DFT results

Calculations on Sn8S7Se (space group P2/m) (on the lattice of Pb8S7Se) with DFT (r2SCAN) yield an average distance from each atom to its closest neighbor of 2.882 Å and a mean distance between the tin site and the 6 closest atoms of 3.002 Å. With DFT-PBEsol, we obtain for monoclinic GaAl2PAs2 (space group No. 8) a frequency of the lowest Γ-point optical mode (negative values denote imaginary frequencies) of 84.20 cm-1. With PET-MAD-S 1.6+D3(BJ) (machine-learned potential), we obtain for monoclinic YAl2BN4 (space group No. 8) (at 6 GPa) a volume per atom of 9.4 A^3/atom. Calculations on tetragonal AlGa2P3 (space group No. 119) (biaxially strained by +2% in the (001) plane) with GW (G₀W₀@PBE) yield a calculated E_gap of 1.94 eV. With RPBE, we obtain for orthorhombic MnFePd3Ni3 (space group No. 38) a volume per atom of 13.5 A^3/atom. With DFT-PBE, we obtain for PbSi2C3 (space group P3m1) a volume per atom of 13.0 A^3/atom. Experimentally, ZnP2O6 (Cc) has a = 7.635, b = 7.608, c = 16.335 Å (single crystal, 293 K, single-crystal X-ray diffraction, on the paper's own axes). Experimentally, unstrained ZnP2O6 (amorphous) has a density of 2.88 g/cm³ (melt-quenched glass). With DFT-PBEsol, we obtain for ZnP2O6 (space group Cc) (+1% uniaxial strain along [010]) a lattice parameter along the a axis of 7.665 Å, a b of 7.741 Å, a lattice constant c of 16.42 Å, a theoretical density of 3.048 g cm⁻³, an average distance from each atom to its closest neighbor of 1.564 Å and a d_min(P–first shell) of 1.488 Å. Calculations on rhombohedral InAlO3 (space group No. 146) with DFT-PBE (remark: doubtful: the result may have an error that comes from the set-up or the analysis) yield a first-shell ⟨d⟩ at the In site of 2.166 Å. With MACE-MPA-0 (machine-learned potential), we obtain for HfTiZr2S8 (space group I-42m) a volume per atom of 20.6 A^3/atom. Calculations on Sn8S2Se3Te3 (space group Pmm2) (-2% biaxial strain in the (010) plane) with DFT-PBE yield a volume per atom of 28.9 A^3/atom. Calculations on monoclinic Na2CoPbO4 (space group No. 12) with PET-OMat-S (machine-learned potential) yield a polycrystalline shear modulus in the Voigt-Reuss-Hill approximation of 51.25 GPa, a Hill-averaged Young's modulus of 128.7 GPa, a polycrystalline Poisson's ratio ν (Hill average) of 0.256, a polycrystalline longitudinal elastic wave velocity v_l of 5.003 km/s, a transverse sound velocity v_t of the polycrystalline aggregate of 2.867 km/s and a Debye temperature from elastic constants of 408.4 K. With PBE+D3, we obtain for rhombohedral Si2CGe (space group No. 160) a volume per atom of 16.0 A^3/atom. Calculations on orthorhombic FeCo3 (space group No. 65) ([001] axis strained uniaxially by +1.5%) with DFT-PBE yield a N(E) within ~0.2 eV of E_F of 1.007 states/eV per atom, an average Fermi velocity of 3.081 10⁵ m/s, a near-E_F spin polarization of -68.04 % and a highest spin magnetic moment among all atomic sites of 2.510 μB. Calculations on rhombohedral CoCu3 (space group No. 166) with PET-OMat-S (machine-learned potential) yield an incompressibility of 153 GPa. Calculations on rhombohedral Al2NP (space group No. 160) ([1-100] axis strained uniaxially by +2%) with DFT-PBEsol yield a volume per atom of 15.1 A^3/atom. With r2SCAN+rVV10, we obtain for Rh5B4 (space group P63/mmc) a N(E) within ~0.4 eV of E_F of 0.308 states/eV per atom. Calculations on trigonal In4GaAlN6 (space group No. 156) with DFT (LDA) yield a lattice parameter along the a axis of 3.373 Å, a lattice constant c of 16.58 Å, a theoretical density of 6.508 g cm⁻³, an average distance from each atom to its closest neighbor of 2.015 Å, a d_min(Al–first shell) of 1.858 Å and a d_max from Al to its first coordination shell of 2.014 Å. With hybrid DFT (HSE06), we obtain for a sheet of BiSbS3 a calculated E_gap of 1.42 eV. Experiment gives AlCu (C2/m) a formation enthalpy of -0.212 eV/atom (298 K). With PBE+D3(BJ), we obtain for eta2-AlCu (initialized in the P-1 phase) (remark: doubtful: it includes the strain energy of another functional's geometry) a heat of formation of -0.19 eV per atom. In experiments on Si0.5Ge0.5 (diamond-type random alloy, Fd-3m), the highest zone-centre phonon is 490 cm⁻¹ (film, 300 K, Raman scattering). Calculations on rhombohedral SiGe (space group No. 166) (biaxially strained by +3% in the (10-10) plane) with LAK (remark: without LO-TO splitting) yield a highest optical phonon frequency at Γ of 472 cm-1. With vdW-DF-C09, we obtain for trigonal WRe3Se3Te5 (space group No. 156) (remark: doubtful: it includes the strain energy of another functional's geometry) a heat of formation of 0.15 eV per atom. With DFT (LDA), we obtain for trigonal CuGaO2 (space group No. 156) a magnetization M of 0.00 Bohr magnetons per atom. Experiment gives unstrained ZnO (P63mc) a volume of 11.90 Å³/atom (298 K, diffraction). Calculations on ZnO (space group F-43m) (+3% uniaxial strain along [111]) with PET-OMat-S (machine-learned potential) yield a volume per atom of 12.6 A^3/atom. With PET-OMat-S (machine-learned potential), we obtain for monoclinic HfO2 (space group P21/c) (-1% biaxial strain in the (001) plane) a ΔE vs. the undeformed cell of 2.890 meV per atom and an average of the two in-plane principal stresses (tension taken as positive) of -4.067 GPa.